Computed values

Within PBE, Sn3In (space group Pm-3m) is found to have an a-axis lattice constant of 4.814 angstrom.
Within PBE, Ta2Nb4C3 (space group P-3m1) is found to have an a-axis lattice constant of 3.131 angstrom and a cell length c of 14.95 angstrom.
Experimentally, KHS (P21/m) has a = 4.306, b = 4.91, c = 6.538 Å (4 K, neutron powder diffraction, on the paper's own axes). Experimentally, KHS (hexagonal, R-3m) has a density of 1.69 g/cm³ (298 K). KHS (space group P21/m) was studied in PBEsol, where its a-axis lattice constant equals 4.275 angstrom, its b equals 4.865 angstrom, its cell length c equals 6.494 angstrom, its crystallographic density D_x equals 1.811 g/cc, its average nearest-neighbour interatomic distance equals 1.874 angstrom and its conventional unit-cell parameter β equals 101.5 °.
Experimentally, CuBr (F-43m) has a = 5.69 Å (γ, cubic) and a density of 5.169 g/cm³ (zincblende, single crystal, 300 K, X-ray density). Within PBEsol, gamma-CuBr (space group F-43m) is found to have an a-axis lattice constant of 5.587 angstrom, a crystallographic density D_x of 5.463 g/cc, an average nearest-neighbour interatomic distance of 2.419 angstrom and an average distance between Br and its 4 nearest neighbours of 2.419 angstrom.
Within PBEsol, Ag2BrI (space group R3m) is found to have an a-axis lattice constant of 4.460 angstrom, a cell length c of 21.73 angstrom, a crystallographic density D_x of 5.621 g/cc, an average nearest-neighbour interatomic distance of 2.698 angstrom and a shortest interatomic distance of 2.667 angstrom.
Within LDA, In3PAs2 (space group C2) is found to have an a-axis lattice constant of 13.29 angstrom, a b of 5.942 angstrom, a cell length c of 8.421 angstrom, a crystallographic density D_x of 5.527 g/cc, an average nearest-neighbour interatomic distance of 2.555 angstrom and a conventional unit-cell parameter β of 108.4 °.
Within PBE, a S-for-N substitution in Ti4C3N (space group R-3m) (1 of 4 replaced) is found to have an a-axis lattice constant of 3.087 angstrom, a cell length c of 30.15 angstrom, an average distance from the impurity site to the 6 nearest atoms of 2.336 angstrom and a relative change in mean atomic volume of 3.438 %.
Ga2SeS (space group C2/m) was studied in r2SCAN+D3(BJ), where its a-axis lattice constant equals 15.95 angstrom, its b equals 3.678 angstrom, its cell length c equals 6.355 angstrom, its crystallographic density D_x equals 4.509 g/cc, its average nearest-neighbour interatomic distance equals 2.364 angstrom and its conventional unit-cell parameter β equals 98.03 °.
YBiSSe2 (space group R3m) was studied in PBE+D3(BJ), where its a-axis lattice constant equals 4.063 angstrom, its cell length c equals 28.13 angstrom, its crystallographic density D_x equals 6.044 g/cc, its average nearest-neighbour interatomic distance equals 2.780 angstrom and its average layer-to-layer distance equals 9.376 angstrom.
Within PBE, a Ga-for-Si substitution in Heusler Co2FeSi (1 of 8 replaced) is found to have an a-axis lattice constant of 5.634 angstrom, an average distance from the impurity site to the 8 nearest atoms of 2.486 angstrom and a relative change in mean atomic volume of 0.755 %.
Within PBE+D3(BJ), Ga2TeSe (space group P-3m1) is found to have an a-axis lattice constant of 3.933 angstrom, a cell length c of 32.55 angstrom, a crystallographic density D_x of 5.269 g/cc, an average nearest-neighbour interatomic distance of 2.517 angstrom and an average layer-to-layer distance of 8.138 angstrom.
Within PBE+D3(BJ), a P-for-S substitution (site 2 of 3) in WMoS3Te (space group P3m1) (1 in every 12, with +3% equibiaxial strain parallel to (0001) in the ordered crystal's frame) is found to have an a-axis lattice constant of 3.327 angstrom, a cell length c of 12.24 angstrom, an average distance from the impurity site to the 3 nearest atoms of 2.457 angstrom and a relative change in mean atomic volume of -1.261 %.
A C-for-N substitution (next to 2 Cr and 4 Hf) in Hf4CrN5 (space group I4/m) (1 of 15 replaced) was studied in PBEsol, where its a-axis lattice constant equals 7.004 angstrom, its cell length c equals 4.455 angstrom, its average distance from the impurity site to the 6 nearest atoms equals 2.193 angstrom and its relative change in mean atomic volume equals 0.432 %.
P substituting for S (site 1 of 3) in Mo4S3Se5 (space group P3m1) (1 in 9) was studied in PBE+D3(BJ), where its a-axis lattice constant equals 3.235 angstrom, its cell length c equals 24.79 angstrom, its average distance from the impurity site to the 3 nearest atoms equals 2.409 angstrom and its relative change in mean atomic volume equals -0.444 %.
Within PBE, PbSi5Ge6 (space group P3m1) is found to have an a-axis lattice constant of 4.041 angstrom and a cell length c of 20.10 angstrom.
Measurements on Ni2Si (Pnma) find a = 4.99, b = 3.72, c = 7.06 Å (diffraction, on the paper's own axes). delta-Ni2Si was studied in PBEsol, where its a-axis lattice constant equals 4.905 angstrom, its b equals 3.708 angstrom and its cell length c equals 7.005 angstrom.
In experiments on SrTiO3 (Pm-3m), the density is 5.1 g/cm³. Within PBE, SrTiO3 (space group P4mm) is found to have an a-axis lattice constant of 3.933 angstrom, a crystallographic density D_x of 4.946 g/cc, an average nearest-neighbour interatomic distance of 2.078 angstrom and an average distance between Sr and its 12 nearest neighbours of 2.794 angstrom.
Within PBEsol, MgZnO2 (space group P3m1) is found to have an a-axis lattice constant of 3.263 angstrom and a cell length c of 15.44 angstrom.
Ga2AsSb (space group P3m1) was studied in r2SCAN, where its a-axis lattice constant equals 4.162 angstrom, its cell length c equals 6.875 angstrom, its crystallographic density D_x equals 5.412 g/cc, its average nearest-neighbour interatomic distance equals 2.512 angstrom and its average distance between As and its 4 nearest neighbours equals 2.510 angstrom.
Experimentally, CdO (rock-salt, Fm-3m) has a density of 8.15 g/cm³. Within PBEsol, wurtzite CdO is found to have an a-axis lattice constant of 3.638 angstrom, a cell length c of 5.686 angstrom, a crystallographic density D_x of 6.544 g/cc, an average nearest-neighbour interatomic distance of 2.192 angstrom and an average distance between Cd and its 4 nearest neighbours of 2.198 angstrom.
A B-for-Si substitution in Ge5Si (space group P3m1) (1 of 4 replaced) was studied in PBE, where its a-axis lattice constant equals 3.983 angstrom, its cell length c equals 9.799 angstrom, its average distance from the impurity site to the 4 nearest atoms equals 2.179 angstrom and its relative change in mean atomic volume equals -3.584 %.
HfZr2TiN2 (space group Amm2) was studied in PBEsol, where its a-axis lattice constant equals 3.197 angstrom, its b equals 7.618 angstrom, its cell length c equals 7.215 angstrom, its crystallographic density D_x equals 8.255 g/cc, its average nearest-neighbour interatomic distance equals 2.165 angstrom and its shortest interatomic distance equals 2.101 angstrom.
Within PBE+D3(BJ), In2SeS (space group P3m1) is found to have an a-axis lattice constant of 3.948 angstrom, a cell length c of 16.26 angstrom, a crystallographic density D_x of 5.154 g/cc, an average nearest-neighbour interatomic distance of 2.592 angstrom and an average layer-to-layer distance of 8.132 angstrom.
Within PBE, a 2D form of InCl is found to have an a-axis lattice constant of 4.434 angstrom, an average nearest-neighbour interatomic distance of 2.852 angstrom, a distance between the outermost atomic planes of 3.400 angstrom and an average distance between Cl and its 5 nearest neighbours of 3.117 angstrom.